DFT results

Crystal, Symmetry, Theory, Volume [Å³/atom], experimental value
Cu2As, P63/mmc, r²SCAN+rVV10, 15.2, Cu2As (P4/nmm): volume = 14.21 Å³/atom (diffraction)
Zn3O2Se, P61, r²SCAN+rVV10, 14.6, -
Fe₃Sb₂, P6₃/mmc, r²SCAN+rVV10, 16.8, -
V3W5Cu2, P-1, r2SCAN, 14.3, -